Computed values

PbLiAs in P4<sub>2</sub>/mmc / DFT-PBEsol / cell volume per atom 27.2 Å^3/atom
TiMg<sub>2</sub>GeO<sub>6</sub> in R3 / DFT (LDA) / cell volume per atom 9.7 Å^3/atom
Ga<sub>3</sub>ScCu<sub>4</sub>O<sub>8</sub> in P-3m1 / MACE-MPA-0 (machine-learned potential) / Voigt–Reuss–Hill shear modulus 43.87 GPa / VRH Young's modulus 117.7 GPa / c<sub>11</sub> 173.5 GPa / c<sub>12</sub> 67.94 GPa / c<sub>13</sub> 83.44 GPa / c<sub>33</sub> 366.4 GPa
NiPtGe<sub>2</sub> in Pmn2<sub>1</sub>, +1% uniaxial strain along [001] / DFT-PBEsol / calculated electronic band gap 0.00 eV
C in Fd-3m / PET-OMAD-S (machine-learned potential) / estimated Vickers hardness (empirical correlation) 71.13 GPa / speed of sound (longitudinal, polycrystalline) 17.21 km s⁻¹ / speed of sound (shear waves, polycrystal) 11.51 km s⁻¹ / θ<sub>D</sub>^el 2108 K [lab value: Knoop hardness 7000 kgf/mm² (diamond, 298 K), longitudinal speed of sound 18000 m/s (diamond, average value), transverse speed of sound 12.8 km/s (diamond), Debye temperature 1860 K (diamond, 3-layer polytype, calorimetric, fitted where Cm = half of 3R)]
CoNbSi in Pnma / DFT-PBE / calculated E<sub>g</sub> sampled on the k-grid (possibly larger than the full-zone gap, set to 0 when less than 0.1 eV) 0.00 eV
wurtzite ZnTe in P63mc / PET-MAD-S 1.6+D3(BJ) (machine-learned potential) (remark: without LO-TO splitting) / top zone-centre optical mode 186 1/cm [lab value: ZnTe (F-43m): highest zone-centre phonon 176.8 cm⁻¹ (inelastic neutron scattering at room temperature)]
Ni<sub>2</sub>YP<sub>2</sub> in I4/mmm / DFT-r2SCAN / formation energy -1.10 eV per atom
Zr<sub>5</sub>MoN<sub>6</sub> in P-6m2 / DFT-PBEsol / density of states N(E) averaged over approximately E<sub>F</sub> ± 0.4 eV 0.413 states/eV per atom
Al4Te2SeS in P3 / r2SCAN+D3(BJ) (remark: doubtful: it includes the strain energy of another functional's geometry) / formation energy -0.62 eV per atom
VHfS<sub>4</sub> in P2<sub>1</sub>/m / DFT-r2SCAN / maximum atom-resolved spin moment 1.169 Bohr magnetons
LiNd₂AgAs₄ in P4̄m2, #115 / PET-OMat-S (machine-learned potential) / cell volume per atom 21.5 Å^3/atom
Al<sub>4</sub>W in Cm, +1% uniaxial strain along [001] / DFT-r2SCAN / d<sub>max</sub> from Al to its first coordination shell 3.343 angstrom
Cs2MoNaF6 in Fm-3m, +1.2% biaxial strain in the (111) plane / DFT-PBE / lowest zone-center optical phonon frequency (negative if imaginary) 64.55 1/cm
Re<sub>2</sub>V<sub>2</sub>TaSc in Imm2, at 12 GPa / WC / density of states N(E) averaged over approximately E<sub>F</sub> ± 0.2 eV 0.456 states/eV per atom
Al<sub>2</sub>Ga<sub>2</sub>InAs<sub>5</sub> in Cm, +2% biaxial strain in the (001) plane, other dimensions held / DFT-PBE / strain energy per atom 8.209 meV/atom / mean biaxial stress (tension positive) 2.612 GPa
InLuO<sub>3</sub> in C2/m / DFT-PBE / a-axis lattice constant 12.14 angstrom / b-axis length 3.328 angstrom / c-axis length 7.082 angstrom / density 8.162 g/cm³ / nearest-neighbor distance averaged over all atoms 2.125 angstrom / β (conventional cell) 106.2 degrees [lab value: InLuO3 (P63cm): density 8.3 g/cm³]
ordered Si<sub>0.25</sub>Ge<sub>0.75</sub>O<sub>2</sub> in C2, -2.4% biaxial strain in the (010) plane / DFT-PBE / electron band mass 0.51 m_0
Mo<sub>2</sub>HfZrSi<sub>4</sub> in Pmm2 / DFT-PBE / density 7.172 g/cm³ / nearest-neighbor distance averaged over all atoms 2.615 angstrom / a-axis lattice constant 3.100 angstrom / b-axis length 7.961 angstrom / c-axis length 5.385 angstrom / ⟨d<sub>NN</sub>⟩ (Hf site, 12-fold coordination) 2.953 angstrom
ordered In<sub>0.5</sub>Ga<sub>1.5</sub>O<sub>3</sub> in Cm, +1.5% uniaxial strain along [010] / SevenNet-0 (machine-learned potential) / strain energy per atom 1.626 meV/atom / axial stress under uniaxial loading (tensile positive) 2.898 GPa
Al3PAs2 in Imm2, at 6 GPa / CHGNet 0.3.0 (machine-learned potential) (remark: without LO-TO splitting) / top zone-centre optical mode 344 1/cm
RuHfSn<sub>2</sub>O<sub>6</sub> in P4/mmm, at 4 GPa / DFT-PBEsol / calculated electronic band gap 0.00 eV
Co<sub>4</sub>Fe in C2/m, +2% uniaxial strain along [100] / MEAM (force field) / cell volume per atom 11.4 Å^3/atom
NiAs-type BiNi / DFT-PBEsol / density 11.78 g/cm³ / nearest-neighbor distance averaged over all atoms 2.642 angstrom / a-axis lattice constant 4.107 angstrom / c-axis length 5.168 angstrom / ⟨d<sub>NN</sub>⟩ (Bi site, 6-fold coordination) 2.700 angstrom [lab value: a = 4.07, c = 5.36 Å (NiAs type, composition may deviate from nominal)]
fluorite ZrO<sub>2</sub> / GW (G₀W₀@PBE) / calculated electronic band gap 4.78 eV [lab value: band gap 5.8 eV (cubic fluorite, indirect)]
AlCu<sub>2</sub>Pt in C2/m, -2% uniaxial strain along [100] / DFT-PBEsol / calculated electronic band gap 0.00 eV
NiPtSi<sub>2</sub> in Pmn2<sub>1</sub>, +1.5% uniaxial strain along [010] / DFT-PBE / cell volume per atom 13.9 Å^3/atom
β-Si<sub>3</sub>N<sub>4</sub> / GFN1-xTB (tight binding) / cell volume per atom 11.3 Å^3/atom [lab value: volume 10.40 Å³/atom (295 K, diffraction)]
ordered ZnS<sub>0.75</sub>Se<sub>0.25</sub> in P3m1, +2% uniaxial strain along [0001] / DFT (LDA) / calculated electronic band gap 1.44 eV
ordered Mg<sub>0.75</sub>Zn<sub>0.25</sub>O in Pmmm, -3% uniaxial strain along [100] / PW91 / calculated minimum direct band gap 3.564 eV
rocksalt MgS, +3% biaxial strain in the (001) plane / HSE06@PBE / calculated minimum direct band gap 4.324 eV
NiPtSi in F-43m / WC (remark: doubtful: it includes the strain energy of another functional's geometry) / formation energy -0.20 eV per atom